Simulation summary

DFT-HSE06 predicts that NaVOH$_{3}$ (space group P-1) (remark: not the ground state) has a maximum site-projected spin moment of 0.752 μB. HSEsol predicts that TiV$_{3}$O$_{6}$ (space group R3) ((0001) biaxial strain, ε = -0.5%) has a maximum site-projected spin moment of 1.749 μB. PBE+U gives NaLiCrO$_{3}$ (space group P1) a maximum site-projected spin moment of 2.140 μB. DFT-PBEsol gives CdMnTe$_{2}$ (space group Pmmm) a maximum site-projected spin moment of 3.993 μB. DFT-r2SCAN gives Sm$_{2}$S$_{3}$ (space group Pnma) a maximum site-projected spin moment of 5.172 μB. PBE+D3(BJ) gives β-TiBr$_{3}$ (space group P6$_{3}$/mcm) ((0001) biaxial strain, ε = +2.4%) a maximum site-projected spin moment of 0.209 μB, a strain energy of 2.147 meV/atom and a ⟨σ$_{∥}$⟩ (tension positive) of 0.569 GPa. DFT-PBEsol predicts that shandite-type Co$_{3}$Sn$_{2}$S$_{2}$ ((0001) biaxial strain, ε = -0.5%) has a maximum site-projected spin moment of 0.344 μB. In experiments on Co3Sn2S2 (R-3m), the ordered moment is 0.28 μB (for Co, roughly, at 8 K, by neutron diffraction, on co-aligned single crystals). PBEsol+U gives rhombohedral BiFeO3 (space group R3c) a maximum site-projected spin moment of 4.268 μB. As measured, BiFeO3 (R3c) has an ordered moment of 3.8 μB (for Fe, approximate). DFT (LDA) predicts that Pd$_{2}$NiCd (space group Pmm2) (AFM, alternating (001) planes) has a maximum site-projected spin moment of 0.279 μB and a total energy minus that of the run with ferromagnetic starting moments of 0.77 meV per Ni atom. DFT-PBEsol gives CoCl$_{2}$ (space group P-3m1) (cell parameters taken from CoBr$_{2}$) a maximum site-projected spin moment of 2.469 μB. In experiments on unstrained CoCl2 (rhombohedral, R-3m), the ordered moment is 3.1 μB (for Co, neutron diffraction). DFT-r2SCAN predicts that LiCrS$_{2}$ (space group C2/m) ((001) biaxial strain, ε = +0.8%) has a maximum site-projected spin moment of 2.881 μB. Experiment gives unstrained LiCrS2 (P-3m1) an ordered moment of 2.26 μB (powder, for Cr, neutron diffraction). DFT (LDA) predicts that MnIn2TiO6 (space group P-6m2) (-3% uniaxial strain along [11-20], other dimensions held) has a maximum site-projected spin moment of 3.031 μB and a uniaxial normal stress (compression negative) of -9.782 GPa. mBJ gives CaMnO3 (space group Pm-3m) (at 7.5 GPa) a maximum site-projected spin moment of 2.443 μB. Experimentally, CaMnO3 (perovskite, Pnma) at ambient pressure has an ordered moment of 2.7 μB (for Mn, 97% of Mn as Mn4+). PBE+U predicts that NaFe$_{2}$Ge$_{3}$O$_{9}$ (space group P-1) has a maximum site-projected spin moment of 4.280 μB. PBE+U gives Gd2IrGe3 (space group P63/mmc) a maximum site-projected spin moment of 6.920 μB. PBE+U predicts that Cr2TlO5 (space group Pmn21) has a maximum site-projected spin moment of 2.070 μB. DFT-r2SCAN predicts that RbNiF4 (space group Pmmn) has a maximum site-projected spin moment of 2.130 μB. DFT-PBEsol gives Li8VO6 (space group R-3) (+2.25% biaxial strain in the (0001) plane) a maximum site-projected spin moment of 0.809 μB, a strain energy of 5.553 meV/atom and a ⟨σ$_{∥}$⟩ (tension positive) of 4.749 GPa. DFT (LDA) predicts that MnBi$_{2}$Se$_{2}$Te$_{2}$ (space group R3m) (+2% (0001) biaxial strain, out-of-plane dimension fixed) has a maximum site-projected spin moment of 4.662 μB. PBE+U predicts that SrMnC$_{2}$O$_{6}$ (space group R-3m) has a maximum site-projected spin moment of 4.630 μB. PBE+U gives Tl$_{4}$MnInF$_{9}$ (space group Pmc2$_{1}$) a maximum site-projected spin moment of 4.670 μB. DFT-r2SCAN predicts that K$_{2}$V$_{8}$O$_{17}$ (space group C2/m) has a maximum site-projected spin moment of 1.240 μB. DFT-PBE gives Sc$_{2}$Co$_{17}$B$_{3}$ (space group R-3m) a maximum site-projected spin moment of 1.680 μB. DFT-HSE06 predicts that SmYO$_{2}$F$_{2}$ (space group R3m) has a maximum site-projected spin moment of 4.887 μB. DFT (LDA) predicts that Bi$_{2}$FeAlO$_{6}$ (space group R3) (ε_[0001] = +2.25%, uniaxial) (remark: not the ground state) has a maximum site-projected spin moment of 4.086 μB. PBEsol+U predicts that CoF2 (space group P42/mnm) (-2.4% biaxial strain in the (001) plane) has a maximum site-projected spin moment of 2.740 μB, a strain energy of 6.435 meV/atom and a ⟨σ$_{∥}$⟩ (tension positive) of -3.746 GPa. When unstrained CoF2 (P42/mnm) is measured, the ordered moment is 2.57 μB (for Co, at a low temperature). DFT-PBEsol predicts that GdB$_{3}$C$_{3}$ (space group R3m) has a maximum site-projected spin moment of 6.734 μB. DFT-PBE gives NbMoV$_{2}$S$_{8}$ (space group Pmmm) (remark: doubtful) a maximum site-projected spin moment of 0.620 μB. PBE+U gives SrFe2Al2O6 (space group I4cm) a maximum site-projected spin moment of 3.740 μB. DFT-PBE gives Co$_{2}$Ni$_{2}$Pb$_{3}$Sb$_{9}$ (space group Cm) a maximum site-projected spin moment of 0.000 μB. PBE+U gives KGdMo$_{2}$O$_{8}$ (space group P-1) a maximum site-projected spin moment of 6.840 μB. HSE06@PBE predicts that double perovskite LiLa$_{2}$RuO$_{6}$ (-2.25% (010) biaxial strain, out-of-plane dimension fixed) has a maximum site-projected spin moment of 1.898 μB. Experiment gives unstrained LiLa2RuO6 (P21/c) an ordered moment of 2.2 μB (powder, for Ru, neutron diffraction).